Crystal & Symmetry & System & Method & Remark & Result & experiment \\
\hline
body-centered orthorhombic beryllium dihydride & - & - & HSEsol & - & C33 97.4 GPa; C44 33.3 GPa; C66 26.3 GPa & - \\
B1 lithium chloride & - & - & BLYP & - & V/N 17.9 Å3/atom & volume = 17.00 Å³/atom (diffraction) \\
pyrite-type rhodium diselenide & Pa-3, #205 & - & DFT (PBE) & - & unit-cell parameter a 6.085 Å & a = 6.002 Å (pyrite) \\
galena (lead sulphide) & - & geometry optimized at the r²SCAN+rVV10 level & QSGW & - & calculated bandgap 1.07 eV & band gap = 0.41 eV (direct) \\
tetragonal strontium tungsten oxide & - & - & revPBE & of the electrons alone, at long wavelengths & refr. index 1.82; Δn 0.00599 & refractive index = 1.8618 (at 589 nm, in the basal plane) \\
hexagonal praseodymium sesquioxide & - & - & B3LYP & - & V/N 16.5 Å3/atom & Pr2O3 (P321): volume = 15.40 Å³/atom (diffraction) \\
EuF3 & Pnma & - & DFT (PBE) & - & formation energy -3.61 eV/atom & formation enthalpy = -1584 kJ/mol, or -4.104 eV/atom \\
monoclinic Ba6BiB3S12 & P2_1/c, #14 & - & hybrid DFT (HSE06) & - & calculated bandgap 3.49 eV & - \\
chalcopyrite AgFeSe2 & - & - & PBE0 & - & calculated Eg^dir 2.51 eV & - \\
L10 titanium monoaluminide & - & - & hybrid DFT (HSE06) & - & V/N 16.3 Å3/atom & - \\
B2 RhGa & Pm-3m & - & DFT (r2SCAN) & - & cohesive energy per atom 4.85 eV/atom & - \\
orthorhombic cerium monosilicide & Pnma, #62 & - & DFT (r2SCAN) & - & formation energy -0.74 eV/atom & - \\